NiPdGe [P6̄2m, hexagonal] by r²SCAN => ΔEf -0.40 eV atom⁻¹
Fe₂O(AsO₄) [P2₁/c, monoclinic] by r2SCAN+U => volume 13.3 A^3/atom
Mn₂Cu₂BeP₂ [Cmcm, orthorhombic] by r2SCAN+rVV10 => volumetric mass density 5.98 g/cc, decomposition energy (negative if stable) 87 meV atom⁻¹, cohesive energy 4.02 eV atom⁻¹, Fermi-level density of states 0.25 per eV per atom
SiBS₄ [P1, triclinic] by r2SCAN+rVV10 => volume 23.8 A^3/atom
Na₄NiOF₄ [P4/nmm, tetragonal] by r2SCAN+U => calculated band gap Eg 3.08 eV
BaCo2O4 [Pmmn] by r2SCAN+U => volume 12.3 A^3/atom
Mg3SiSe4Cl2 [Pnma] by HSE06 => calculated band gap Eg 3.80 eV
MnCr₂O₂F₄ [P4₂/mnm, tetragonal] by r2SCAN+U => volumetric mass density 4.37 g/cc, decomposition energy (negative if stable) 91 meV atom⁻¹
Rb₂SnAs₂S₆ [P3̄, trigonal] by HSEsol => calculated minimum direct band gap 2.11 eV, volumetric mass density 3.63 g/cc, decomposition energy (negative if stable) -34 meV atom⁻¹
CsPbF3 [R3c] by PBE0 => calculated minimum direct band gap 5.47 eV, volumetric mass density 5.79 g/cc, decomposition energy (negative if stable) -15 meV atom⁻¹; vs expt.: CsPbF3 (Pm-3m): density 6 g/cm³
Ba3ScSe4Cl [I4/mcm] by PBE => volume 31.6 A^3/atom
KCuSe [P4/nmm, tetragonal] by r²SCAN => volume 22.8 A^3/atom; vs expt.: KCuSe (P63/mmc): volume 24.06 Å³/atom (diffraction)
Na5Li2Mn3Se10 [C2/m] by r²SCAN => ΔEf -0.96 eV atom⁻¹
LaBiO2I2 [P4mm] by HSE06+D3 => calculated band gap Eg 2.48 eV
Mg₅(BO₃)₂I₄ [P2, monoclinic] by PBE => calculated minimum direct band gap 3.19 eV
Tb₂MgS₄ [Cmc2₁, orthorhombic] by r²SCAN => volume 21.8 A^3/atom
Cs2AuICl6 [I4/mmm] by r2SCAN+rVV10 => ΔEf -1.25 eV atom⁻¹
K₂BaWO₅ [P4/n, tetragonal] by PBE => calculated minimum direct band gap 3.08 eV
Ag₂GeS₃ [Cc, monoclinic] by DD-RSH-CAM with spin-orbit coupling => calculated DD-RSH-CAM minimum direct gap minus fundamental gap 0.10 eV
HfTiTe [C2/m, monoclinic] by r2SCAN+rVV10 => volumetric mass density 8.79 g/cc, decomposition energy (negative if stable) 47 meV atom⁻¹, cohesive energy 5.25 eV atom⁻¹, Fermi-level density of states 0.47 per eV per atom
Mn6Fe3Se10 [C222] by r²SCAN (remark: the magnetic order is undecided) => total magnetic moment per atom 0.32 μB per atom
rock-salt CaSe by r2SCAN+rVV10 => volumetric mass density 3.83 g/cc, decomposition energy (negative if stable) -394 meV atom⁻¹, cohesive energy 4.79 eV atom⁻¹; vs expt.: density 3.82 g/cm³, cohesive energy 776 kJ/mol (heats of formation)
MnCoP [Pnma, orthorhombic] by PBE with spin-orbit coupling in second variation => PBE magnetic anisotropy constant K 0.25 MJ/m³, MAE per magnetic atom (PBE) 0.053 meV, m_orb of the most magnetic atom (PBE) 0.016 μ_B
PaPtP [P-6m2] by r²SCAN => volumetric mass density 13.34 g/cc, decomposition energy (negative if stable) -29 meV atom⁻¹, cohesive energy 6.37 eV atom⁻¹, Fermi-level density of states 0.24 per eV per atom